Computed values

Task: estimate the r2SCAN+D3(BJ) result for HfSnPtSe6 (Cm).
Answer: avg. NN distance at the Hf site (6 neighbors) 2.675 Å

Task: estimate the PET-OMat-S (machine-learned potential) result for Sc2TiGeN (P4/mmm).
Answer: arithmetic mean of the Voigt and Reuss shear moduli 64.18 GPa, Young's modulus (Voigt–Reuss–Hill average) 163.5 GPa, elastic constant C<sub>11</sub> 214.9 GPa, elastic constant C<sub>12</sub> 50.92 GPa, elastic constant C<sub>13</sub> 73.38 GPa and elastic constant C<sub>33</sub> 272.0 GPa

Task: estimate the MS-PBEl result for CaOsO4 (I41/a).
Answer: hole conductivity effective mass (directional harmonic mean) 4.625 mₑ and maximum local spin moment 1.081 μ_B

Q: What does r²SCAN give for Sr<sub>2</sub>CuZnO<sub>4</sub> (P4/mmm, tetragonal) (at the lattice parameters of Ba<sub>2</sub>CuZnO<sub>4</sub>)?
A: The N(E) within ~0.2 eV of E<sub>F</sub> is 0.090 states/eV per atom.

Task: estimate the GGA-PBEsol result for CuAu<sub>2</sub>Zn (I-4m2, tetragonal).
Answer: lowest Γ-point phonon frequency excluding acoustic modes (imaginary reported as negative) 88.36 cm-1, phonon-limited basal-plane resistivity at 300 K 6.641 μΩ cm, c-axis electron-phonon resistivity at 300 K 5.656 μΩ cm, electron-phonon coupling parameter 0.338 and electron MFP at 300 K 14.01 nm

Q: What does AM05 give for α-lithium oxide (+2.4% (110) biaxial strain)?
A: The lowest Γ-point phonon frequency excluding acoustic modes (imaginary reported as negative) is 371.8 cm-1, the one-third of the trace of the high-frequency dielectric tensor is 2.894 and the long-wavelength index of refraction (isotropic average) is 1.701.
In the lab, unstrained Li2O (Fm-3m) shows an electronic permittivity of 2.68 (infrared reflectivity) and a refractive index of 1.644 (at 589.3 nm, 293 K).

Task: estimate the GGA-PBEsol result for Mg<sub>2</sub>Sr (I4<sub>1</sub>/amd, tetragonal).
Answer: V/N 30 Å³ per atom
When Mg2Sr (P63/mmc) is measured, the volume is 31.40 Å³/atom (diffraction).

Q: What does GGA-PBEsol give for AlVO<sub>4</sub> (aluminum vanadate) (P2/c, monoclinic) (pressure: 3 GPa)?
A: The ε(0) is 32.

Q: What does PBE0 give for CaZn<sub>7</sub>O<sub>8</sub> (P3m1, trigonal) (+2.25% (10-10) biaxial strain)?
A: The calculated E<sub>g</sub> is 3.4 eV.

Task: estimate the HSE result for RbNa<sub>2</sub>P (Fm-3m, cubic).
Answer: calculated lowest direct band-gap energy E<sub>dir</sub> 1.581 eV

Q: What does vdW-DF3-opt2 give for Cs<sub>2</sub>HgF<sub>5</sub> (P4/mmm, tetragonal)?
A: The N(E) within ~0.2 eV of E<sub>F</sub> is 0.745 states/eV per atom.

Q: What does HSE give for h-TiAl<sub>2</sub> (-1% (100) biaxial strain)?
A: The N(E) within ~0.2 eV of E<sub>F</sub> is 0.290 states/eV per atom, the total energy per atom referenced to zero strain is 2.432 meV per atom and the mean in-plane stress (negative in compression) is -2.539 GPa.